Simulation summary

crystal, symmetry, method, theoretical band gap Eg [eV], experiment
BeS5Zn4, I-4m2, HSE06, 3.67, -
In2O4Sr, Fd-3m, HSE06, 3.31, "In2O4Sr (orthorhombic, Pnma): band gap = 3.67 eV (powder, diffuse reflectance)"
GaH5Sr, Pnma, r2SCAN, 3.92, -
n = 2 Ruddlesden–Popper O7Sr3Ti2, -, PBE0, 4.22, band gap = 3.2 eV (layered perovskite)
Cd(H2PO2)2, C2/c, r2SCAN+D4, 5.25, -
MoSSe, P-3m1, HSE06+D3, 1.01, "MoSSe (P3m1): band gap = 1.96 eV (film, 1 layer, 13 K, scanning tunnelling spectroscopy)"
Lu2Te3, Fddd, HSEsol, 1.01, -
Rb2CdSiSe4, I-42m, DD-r2SCANH with spin-orbit coupling, 4.07, -